Computed values

With AMSET (r2SCAN's bands fitted to HSE06's, with spin-orbit coupling), we obtain for Ga4Ge3SiO8N4 in P2 (temperature: 300, bands: hse06, carriers: electrons, doping: 19) a μn at 300 K from AMSET of 410 cm²/Vs, an electron mobility μe at 300 K along the second-highest-mobility axis (AMSET) of 428 cm²/Vs, a relative contribution of polar optical phonons to electron scattering in the pure crystal at 300 K of 91 %, a 1/τ_POP (electrons, pure crystal, 300 K) of 13.5 per ps, a μn from AMSET at 300 K and 10¹⁹ electrons/cm³ of 178 cm²/Vs and an electrical conductivity σ calculated with AMSET for 10¹⁹ cm⁻³ electron doping at 300 K of 286 S/cm. Calculations on Sc3Cu5Se7 in P3 (temperature: 300, bands: hse06, carriers: electrons, doping: 19) with AMSET without the carriers' screening of phonons (r2SCAN's bands fitted to HSE06's, with spin-orbit coupling) yield a μn at 300 K from AMSET of 23 cm²/Vs, an electron mobility μe at 300 K along the second-highest-mobility axis (AMSET) of 23 cm²/Vs, a relative contribution of polar optical phonons to electron scattering in the pure crystal at 300 K of 96 %, a 1/τ_POP (electrons, pure crystal, 300 K) of 67.1 per ps, a μn from AMSET at 300 K and 10¹⁹ electrons/cm³ of 18 cm²/Vs and an electrical conductivity σ calculated with AMSET for 10¹⁹ cm⁻³ electron doping at 300 K of 28 S/cm. With AMSET in r2SCAN with spin-orbit coupling, we obtain for delafossite AlAgO2 in R-3m (temperature: 300, carriers: electrons, doping: 19) a μn at 300 K from AMSET of 67 cm²/Vs, a Seebeck coefficient calculated with AMSET at 300 K and an electron concentration of 10¹⁹ cm⁻³ of -222 μV/K and a (S²σ)_max (n-type, T = 300 K, AMSET) of 4.8 μW/(cm K²). Calculations on AuCdCuSiTe4 in Pc with AMSET without the carriers' screening of phonons (r2SCAN's bands fitted to HSE06's, with spin-orbit coupling) yield a μn at 300 K from AMSET of 1052 cm²/Vs, a (S²σ)_max (n-type, T = 300 K, AMSET) of 5.8 μW/(cm K²), a Seebeck coefficient calculated with AMSET at 300 K and an electron concentration of 10¹⁹ cm⁻³ of -88 μV/K, a zT_max (n-type, 300 K, assumed κ_lat) of 0.15, an electron mobility μe at 300 K along the second-highest-mobility axis (AMSET) of 1031 cm²/Vs and a 1/τ_POP (electrons, pure crystal, 300 K) of 13.0 per ps. Calculations on Zn2Cu2Ca3P4 in P-3m1 (temperature: 300, bands: hse06, carriers: electrons, doping: 19) with AMSET without the carriers' screening of phonons (r2SCAN's bands fitted to HSE06's, with spin-orbit coupling) yield a μn at 300 K from AMSET of 63 cm²/Vs, an electron mobility μe at 300 K along the second-highest-mobility axis (AMSET) of 69 cm²/Vs, a relative contribution of polar optical phonons to electron scattering in the pure crystal at 300 K of 96 %, a 1/τ_POP (electrons, pure crystal, 300 K) of 36.0 per ps, a μn from AMSET at 300 K and 10¹⁹ electrons/cm³ of 42 cm²/Vs and an electrical conductivity σ calculated with AMSET for 10¹⁹ cm⁻³ electron doping at 300 K of 68 S/cm. With AMSET without the carriers' screening of phonons (r2SCAN's bands fitted to HSE06's, with spin-orbit coupling), we obtain for Te4S in C2 a μn at 300 K from AMSET of 204 cm²/Vs, a (S²σ)_max (n-type, T = 300 K, AMSET) of 14.8 μW/(cm K²), a Seebeck coefficient calculated with AMSET at 300 K and an electron concentration of 10¹⁹ cm⁻³ of -227 μV/K, a zT_max (n-type, 300 K, assumed κ_lat) of 0.34, an electron mobility μe at 300 K along the second-highest-mobility axis (AMSET) of 194 cm²/Vs and a 1/τ_POP (electrons, pure crystal, 300 K) of 20.4 per ps. Calculations on ZnCdSb2 in P2_12_12_1 (temperature: 300, bands: hse06, carriers: electrons, doping: 19) with AMSET without the carriers' screening of phonons (r2SCAN's bands fitted to HSE06's, with spin-orbit coupling) yield a μn at 300 K from AMSET of 670 cm²/Vs, an electron mobility μe at 300 K along the second-highest-mobility axis (AMSET) of 667 cm²/Vs, a relative contribution of polar optical phonons to electron scattering in the pure crystal at 300 K of 93 %, a 1/τ_POP (electrons, pure crystal, 300 K) of 13.8 per ps, a μn from AMSET at 300 K and 10¹⁹ electrons/cm³ of 479 cm²/Vs and an electrical conductivity σ calculated with AMSET for 10¹⁹ cm⁻³ electron doping at 300 K of 767 S/cm. With AMSET without the carriers' screening of phonons (r2SCAN's bands fitted to HSE06's, with spin-orbit coupling), we obtain for AlHg2AgTe4 in I-4 (temperature: 300, bands: hse06, carriers: electrons, doping: 19) a μn at 300 K from AMSET of 762 cm²/Vs, an electron mobility μe at 300 K along the second-highest-mobility axis (AMSET) of 772 cm²/Vs, a relative contribution of polar optical phonons to electron scattering in the pure crystal at 300 K of 98 %, a 1/τ_POP (electrons, pure crystal, 300 K) of 29.0 per ps, a μn from AMSET at 300 K and 10¹⁹ electrons/cm³ of 406 cm²/Vs and an electrical conductivity σ calculated with AMSET for 10¹⁹ cm⁻³ electron doping at 300 K of 650 S/cm. With AMSET (r2SCAN's bands fitted to HSE06's, with spin-orbit coupling), we obtain for GaSbO4 in I4_1md (temperature: 300, bands: hse06, carriers: electrons, doping: 19) a μn at 300 K from AMSET of 276 cm²/Vs, an electron mobility μe at 300 K along the second-highest-mobility axis (AMSET) of 258 cm²/Vs, a relative contribution of polar optical phonons to electron scattering in the pure crystal at 300 K of 94 %, a 1/τ_POP (electrons, pure crystal, 300 K) of 22.3 per ps, a μn from AMSET at 300 K and 10¹⁹ electrons/cm³ of 170 cm²/Vs and an electrical conductivity σ calculated with AMSET for 10¹⁹ cm⁻³ electron doping at 300 K of 273 S/cm. Calculations on rutile-type SiO2 (temperature: 300, bands: hse06, carriers: electrons, doping: 19) with AMSET (r2SCAN's bands fitted to HSE06's, with spin-orbit coupling) yield a μn at 300 K from AMSET of 357 cm²/Vs, an electron mobility μe at 300 K along the second-highest-mobility axis (AMSET) of 325 cm²/Vs, a relative contribution of polar optical phonons to electron scattering in the pure crystal at 300 K of 59 %, a 1/τ_POP (electrons, pure crystal, 300 K) of 6.5 per ps, a μn from AMSET at 300 K and 10¹⁹ electrons/cm³ of 128 cm²/Vs and an electrical conductivity σ calculated with AMSET for 10¹⁹ cm⁻³ electron doping at 300 K of 204 S/cm. When SiO2 (amorphous, fused quartz) is measured, the electron mobility is 20.2 cm²/(V s) (300 K, drift mobility, low-field). With AMSET without the carriers' screening of phonons (r2SCAN's bands fitted to HSE06's, with spin-orbit coupling), we obtain for Co3RhSn3Ge3Te6 in R3 a μn at 300 K from AMSET of 78 cm²/Vs, a (S²σ)_max (n-type, T = 300 K, AMSET) of 29.9 μW/(cm K²), a Seebeck coefficient calculated with AMSET at 300 K and an electron concentration of 10¹⁹ cm⁻³ of -385 μV/K, a zT_max (n-type, 300 K, assumed κ_lat) of 0.61, an electron mobility μe at 300 K along the second-highest-mobility axis (AMSET) of 62 cm²/Vs and a 1/τ_POP (electrons, pure crystal, 300 K) of 20.1 per ps. Calculations on ZnGeN2 in I-42d (temperature: 300, carriers: electrons, doping: 19) with AMSET in r2SCAN with spin-orbit coupling yield a μn at 300 K from AMSET of 1244 cm²/Vs, a Seebeck coefficient calculated with AMSET at 300 K and an electron concentration of 10¹⁹ cm⁻³ of -103 μV/K and a (S²σ)_max (n-type, T = 300 K, AMSET) of 5.8 μW/(cm K²). When ZnGeN2 (alloy, P63mc) is measured, the electron mobility is 17 cm²/(V s) (film, 295 K, Hall mobility, Hall effect). With AMSET (r2SCAN's bands fitted to HSE06's, with spin-orbit coupling), we obtain for beta-B2O3 in Cmc2_1 (temperature: 300, bands: hse06, carriers: electrons, doping: 19) a μn at 300 K from AMSET of 268 cm²/Vs, an electron mobility μe at 300 K along the second-highest-mobility axis (AMSET) of 297 cm²/Vs, a relative contribution of polar optical phonons to electron scattering in the pure crystal at 300 K of 29 %, a 1/τ_POP (electrons, pure crystal, 300 K) of 3.0 per ps, a μn from AMSET at 300 K and 10¹⁹ electrons/cm³ of 67 cm²/Vs and an electrical conductivity σ calculated with AMSET for 10¹⁹ cm⁻³ electron doping at 300 K of 108 S/cm. Calculations on alpha-PbO2-type GeO2 in Pbcn (temperature: 300, bands: hse06, carriers: electrons, doping: 19) with AMSET (r2SCAN's bands fitted to HSE06's, without spin-orbit coupling) yield a μn at 300 K from AMSET of 426 cm²/Vs, an electron mobility μe at 300 K along the second-highest-mobility axis (AMSET) of 422 cm²/Vs, a relative contribution of polar optical phonons to electron scattering in the pure crystal at 300 K of 88 %, a 1/τ_POP (electrons, pure crystal, 300 K) of 14.1 per ps, a μn from AMSET at 300 K and 10¹⁹ electrons/cm³ of 214 cm²/Vs and an electrical conductivity σ calculated with AMSET for 10¹⁹ cm⁻³ electron doping at 300 K of 344 S/cm. Calculations on GaCuCl4 in P-42c (temperature: 300, bands: hse06, carriers: electrons, doping: 19) with AMSET without the carriers' screening of phonons (r2SCAN's bands fitted to HSE06's, with spin-orbit coupling) yield a μn at 300 K from AMSET of 21 cm²/Vs, an electron mobility μe at 300 K along the second-highest-mobility axis (AMSET) of 21 cm²/Vs, a relative contribution of polar optical phonons to electron scattering in the pure crystal at 300 K of 96 %, a 1/τ_POP (electrons, pure crystal, 300 K) of 162.2 per ps, a μn from AMSET at 300 K and 10¹⁹ electrons/cm³ of 15 cm²/Vs and an electrical conductivity σ calculated with AMSET for 10¹⁹ cm⁻³ electron doping at 300 K of 24 S/cm. Calculations on PbIn3Ni4Zr2Hf2Li3 in Cm (temperature: 300, bands: hse06, carriers: electrons, doping: 19) with AMSET without the carriers' screening of phonons (r2SCAN's bands fitted to HSE06's, with spin-orbit coupling) yield a μn at 300 K from AMSET of 145 cm²/Vs, an electron mobility μe at 300 K along the second-highest-mobility axis (AMSET) of 164 cm²/Vs, a relative contribution of polar optical phonons to electron scattering in the pure crystal at 300 K of 97 %, a 1/τ_POP (electrons, pure crystal, 300 K) of 17.7 per ps, a μn from AMSET at 300 K and 10¹⁹ electrons/cm³ of 96 cm²/Vs and an electrical conductivity σ calculated with AMSET for 10¹⁹ cm⁻³ electron doping at 300 K of 154 S/cm.